First-principles data

| Crystal | Space group | System | Functional | Remark | Result | observed |
|---|---|---|---|---|---|---|
| Ga2NAs | R3m | - | WC | - | electronic DOS in a window of about ±0.2 eV centered on the Fermi energy 0.128 states/eV per atom | - |
| InGaAl2P4 | P-4m2 | - | DFT-PBEsol | - | V/N 21.5 Å³/atom | - |
| TaSi4C3Ge2 | Cm | - | DFT-r2SCAN | - | formation energy per atom 0.25 eV per atom | - |
| Mg2Zn3STe4 | R3m | +0.5% (11-20) biaxial strain | DFT-PBEsol | - | computed E_g^dir 1.113 eV | - |
| VPd2Cu | I4/mmm | - | DFT-HSE06 | - | net magnetization 0.00 μB/atom | - |
| Rb2CaMgF6 | Fm-3m | - | DFT-r2SCAN | - | effective mass of electrons 0.49 m0 | - |
| Be2SeTe | I-42d | +2.25% biaxial strain in the (100) plane, other dimensions held | OFR2 | - | elastic strain energy 9.196 meV atom⁻¹; half-trace of the in-plane stress tensor (compression negative) 3.246 GPa | - |
| ScZn2Ge | P4/mmm | - | DFT-r2SCAN | - | ρ(300 K) 10.0 uOhm cm | - |
| Ba4SnGe3O12 | P1 | - | DFT-HSE06 | - | formation energy per atom -2.29 eV per atom | - |
| Y2CuGa | Fm-3m | - | N12-SX | - | V/N 22.1 Å³/atom | - |
| CoBiS | Pmn2_1 | - | DFT (LDA) | - | V/N 17.4 Å³/atom | - |
| Ba2V3O9 | P2_1 | (001) biaxial strain, ε_∥ = +1%, ε_⊥ = 0 | DFT-r2SCAN | - | mean nearest-neighbour (NN) spacing 1.836 Å; distance from barium to the closest atom in its first coordination shell 2.642 Å; longest Ba–neighbour distance in the first coordination sphere 3.201 Å | - |
| MnZn3O4 | P-43m | - | DFT-PBEsol | - | formation energy per atom -1.39 eV per atom | - |
| La2CoNiO6 | R-3 | - | DFT-HSE06 | - | formation energy per atom -2.44 eV per atom | - |
| HfTiO6 | Pm | - | rVV10 | - | formation energy per atom -2.39 eV per atom | - |
| MgP4O8 | P-1 | - | DFT-PBEsol | doubtful: two programs disagree under PBEsol | effective mass of electrons 4.18 m0 | - |
| Ga2AlPAs2 | I-4m2 | -0.8% (001) biaxial strain | DFT-r2SCAN | without LO-TO splitting | highest phonon wavenumber at q = 0 (without LO–TO splitting) 402 1/cm | - |
| wurtzite cadmium(II) sulfide | P6_3mc | uniaxially strained by +2% along [0001], zero transverse strain | AM05 | without LO-TO splitting | highest phonon wavenumber at q = 0 (without LO–TO splitting) 282 1/cm | CdS (F-43m): highest zone-centre phonon = 246 cm⁻¹ (film, 4.1 nm, 100 K, in situ resonant Raman) |
| Ca2Rh | Fm-3m | - | DFT-PBEsol | - | incompressibility 44 GPa | - |
| InAlPAs | Pmm2 | +3% (001) biaxial strain | DFT-HSE06 | - | computed band-gap energy 1.78 eV | - |
| K2NaLiS2 | P-4m2 | - | DFT-r2SCAN | - | computed band-gap energy 3.45 eV | - |
| B3 beryllium telluride | - | - | DFT-PBEsol | - | V/N 22.1 Å³/atom | - |
| Sc3Sb2Te | P-3m1 | - | DFT-r2SCAN | - | density ρ 5.486 g/cc; mean nearest-neighbour (NN) spacing 2.916 Å; lattice constant a 4.163 Å; lattice parameter c 10.20 Å; average of the 6 shortest interatomic distances from the Sc site 2.945 Å | - |
| ScBi2S4Br | C2/m | - | DFT-r2SCAN | - | lowest optical phonon frequency at Γ (imaginary shown as negative) 41.01 1/cm | - |